Compound  Symmetry  Case  Theory  Remark  Calculated band gap [eV]  expt.
hexagonal BN  -  -4.5% (0001) biaxial strain  GFN1-xTB (tight binding)  -  3.77  unstrained BN (hexagonal, P63/mmc): band gap = 5.97 eV (bulk)
TaZrCN  P4/mmm  -  TPSS  -  0.00  -
SnGeO₄  Pnc2  (001) biaxial strain, ε∥ = +3%, ε⊥ = 0  PBE0@PBE  -  2.99  -
InTeCl  P63mc  -  GW (G0W0 from PBEsol)  -  1.23  -
NbAl₂BaO₆  R32  -  DFT (PBEsol)  -  0.00  -
Ge₃SiO₈  P2/m  -  DFT (PBE)  -  1.90  -
PbSe  -  two-dimensional structure, +1% in-plane uniaxial strain perpendicular to the shortest lattice vector  HSE06 hybrid DFT  -  1.59  -
GeGa₃SbSe₇  P3m1  -  DFT (PBE)  -  0.00  -
As₂O₃  -  two-dimensional structure  HSE06@PBE  -  5.46  -
ZrHfCN  P3m1  under uniaxial strain of -1.2% in the [11̄00] direction  r2SCAN meta-GGA  -  0.00  -
GeSiO4  F-43m  -  PBE0@PBE  -  6.81  -
GeZr₂O₆  Immm  -  revPBE  -  0.92  -
Ge₃Si₅  P3m1  -  HSEsol  -  0.86  -
CaCl₂  Fm3̄m  strained +3.38% in shear between [110] and [001]  HSE06@PBE  -  6.42  unstrained CaCl2 (Pnnm): band gap = 10.5 eV (single crystal, XPS and quantum yield)
AlGa₂LuO₆  R3  -  HSE06 hybrid DFT  -  5.01  -
HgCdS₂  P4̄m2  -  MS2  -  0.47  -
CuLaRbO₃  Imm2  -  PW91  -  0.00  -
Ni₂Co₄Fe₃Si₃  P3̄m1  -  RPBE  -  0.00  -
ZrO₂  Pca2₁  +2% (001) biaxial strain  HSE06@PBE  -  5.87  ZrO2 (phase not stated): band gap = 5.8 eV (gate oxide)
Na2CdSnSe4  C2/m  -  HSE06 hybrid DFT  -  0.86  -
GaAlO3  Cm  -3% biaxial strain in the (001) plane  GLLB-SC  -  6.13  GaAlO3 (alloy, R-3c): band gap = 6.45 eV (film, XPS energy-loss onset)
WTe2  -  sheet, -0.5% biaxial strain in its plane  r2SCAN meta-GGA  -  1.18  -
SnRuSr₂O₆  C2/m  +1% (100) biaxial strain  DFT-LDA  -  0.00  -
VSSe  -  two-dimensional structure, isotropic in-plane strain of +1%  DFT (PBE)  doubtful: the gap is so narrow that the bands may be crossed or inverted  0.07  -